Computed values

Task: estimate the GGA-PBE result for RbAu (Pm-3m).
Answer: unit-cell edge length a 4.195 Å, crystallographic density D_x 6.355 g/cm^3, mean nearest-neighbour (NN) spacing 3.633 Å and Rb–neighbour distance averaged over the 8 closest atoms 3.633 Å
As measured, it has a = 4.098 Å (293 K, diffraction) and a density of 6.78 g/cm³ (CsCl type).

Q: What does RPBE give for CaPd2As2 (I4/mmm)?
A: The electronic DOS in a window of about ±0.2 eV centered on the Fermi energy is 0.392 states/eV per atom.